formula & space group & case & functional & remark & result & experiment \\
\hline
LaFe₂Ge₂ & I4/mmm, tetragonal & -0.8% uniaxial strain along [100] & optB86b-vdW & - & electronic DOS in a window of about ±0.2 eV centered on the Fermi energy 0.800 states/eV per atom & - \\
TiF (titanium monofluoride) & R3̄m, rhombohedral & at 1.5 GPa & r²SCAN+D3(BJ)-ATM & - & electronic DOS in a window of about ±0.2 eV centered on the Fermi energy 0.321 states/eV per atom; ⟨vF⟩ 1.601 10⁵ m/s & - \\
VW₂ & I4/mmm, tetragonal & - & BEEF-vdW & - & electronic DOS in a window of about ±0.2 eV centered on the Fermi energy 0.474 states/eV per atom; ⟨vF⟩ 6.489 10⁵ m/s & - \\
InSb (indium antimonide) & R3̄m, rhombohedral & - & GGA-PBEsol & - & electronic DOS in a window of about ±0.2 eV centered on the Fermi energy 0.618 states/eV per atom; ⟨vF⟩ 10.07 10⁵ m/s & - \\
WPdNi2Ge2 & P4mm & - & SCAN & - & electronic DOS in a window of about ±0.2 eV centered on the Fermi energy 0.734 states/eV per atom & - \\
Ti2AuAg3 & P4mm & on the lattice of Sc2AuAg3 & r²SCAN & - & electronic DOS in a window of about ±0.2 eV centered on the Fermi energy 0.575 states/eV per atom; spin polarization ratio near the Fermi energy 37.08 %; maximum local spin moment 0.723 Bohr magnetons & - \\
CuAuBi₃ & P2₁/m, monoclinic & - & HISS & doubtful & electronic DOS in a window of about ±0.2 eV centered on the Fermi energy 0.361 states/eV per atom & - \\
VMo₃ & Fm3̄m, cubic & - & MS0 & - & electronic DOS in a window of about ±0.2 eV centered on the Fermi energy 0.537 states/eV per atom; ⟨vF⟩ 6.707 10⁵ m/s & - \\
Cu3Au-type CrPt₃ & - & +2.25% biaxial strain in the (110) plane, other dimensions held & r²SCAN & - & electronic DOS in a window of about ±0.2 eV centered on the Fermi energy 1.335 states/eV per atom; ⟨vF⟩ 3.001 10⁵ m/s; spin polarization ratio near the Fermi energy 49.06 %; maximum local spin moment 3.286 Bohr magnetons; mean biaxial stress (tension positive) 10.54 GPa & unstrained CrPt3 (Pm-3m): ordered moment = 2.88 μB (for Cr, polarized neutron diffraction) \\
TiAu₂Ga & P6₃/mmc, hexagonal & on the lattice of TiPt2Ga & HSE & - & electronic DOS in a window of about ±0.2 eV centered on the Fermi energy 0.505 states/eV per atom & - \\
In₄AlAsSb₄ & R3m, rhombohedral & - & r²SCAN & - & electronic DOS in a window of about ±0.2 eV centered on the Fermi energy 0.034 states/eV per atom & - \\
Zr2SnN & P63/mmc & - & r²SCAN & - & electronic DOS in a window of about ±0.2 eV centered on the Fermi energy 0.422 states/eV per atom & - \\
Pd₂Ag₃ & C2/m, monoclinic & - & r²SCAN+D3(BJ)+SOC & - & electronic DOS in a window of about ±0.2 eV centered on the Fermi energy 0.277 states/eV per atom & - \\
Ca₂Sn₂AsP & P4mm, tetragonal & - & LDA & - & electronic DOS in a window of about ±0.2 eV centered on the Fermi energy 0.240 states/eV per atom & - \\
Sr₂BaGa & P4mm, tetragonal & - & GGA-PBEsol & - & electronic DOS in a window of about ±0.2 eV centered on the Fermi energy 0.848 states/eV per atom; ⟨vF⟩ 2.955 10⁵ m/s; Hill shear modulus 11.55 GPa; E_VRH 28.29 GPa; single-crystal elastic constant C11 36.09 GPa; single-crystal elastic constant C12 8.28 GPa & - \\
ZrMoSe₃Te & P3m1, trigonal & at 1 GPa & BEEF-vdW & - & electronic DOS in a window of about ±0.2 eV centered on the Fermi energy 0.441 states/eV per atom & - \\
Pt₅AlP & P4/mmm, tetragonal & - & HSE & - & electronic DOS in a window of about ±0.2 eV centered on the Fermi energy 0.095 states/eV per atom & - \\
Au₂HgGeTe₄ & I4̄2m, tetragonal & - & HSE & - & electronic DOS in a window of about ±0.2 eV centered on the Fermi energy 0.027 states/eV per atom & - \\
SrCuIn₂Ge & I4mm, tetragonal & - & r²SCAN & - & electronic DOS in a window of about ±0.2 eV centered on the Fermi energy 0.238 states/eV per atom; direction-averaged Drude plasma frequency 4.590 eV; intraband plasma energy for polarisation parallel to the basal plane 5.258 eV; ħω_p,c 2.814 eV; direction-averaged ρλ 22.03 10⁻¹⁶ Ω m²; basal-plane ρλ 17.11 10⁻¹⁶ Ω m² & - \\
Mg5PdAl & P4/mmm & - & HSE & - & electronic DOS in a window of about ±0.2 eV centered on the Fermi energy 0.293 states/eV per atom & - \\
In₃GaN₂As₂ & P3m1, trigonal & - & rev-vdW-DF2 & - & electronic DOS in a window of about ±0.2 eV centered on the Fermi energy 0.094 states/eV per atom & - \\
In3P2As & P-3m1 & +1% uniaxial strain along [0001] & optB88-vdW & - & electronic DOS in a window of about ±0.2 eV centered on the Fermi energy 0.518 states/eV per atom & - \\
PdCu₂ & C2/m, monoclinic & +1.2% uniaxial strain along [100] & HSE & - & electronic DOS in a window of about ±0.2 eV centered on the Fermi energy 0.217 states/eV per atom; strain energy 0.456 meV atom⁻¹; uniaxial stress (tension positive) 1.039 GPa & - \\
WRh & Pmma, orthorhombic & +2.4% biaxial strain in the (010) plane, other dimensions held & GGA-PBEsol & - & electronic DOS in a window of about ±0.2 eV centered on the Fermi energy 0.759 states/eV per atom; ⟨vF⟩ 5.069 10⁵ m/s; strain energy 38.12 meV atom⁻¹; mean biaxial stress (tension positive) 16.63 GPa & - \\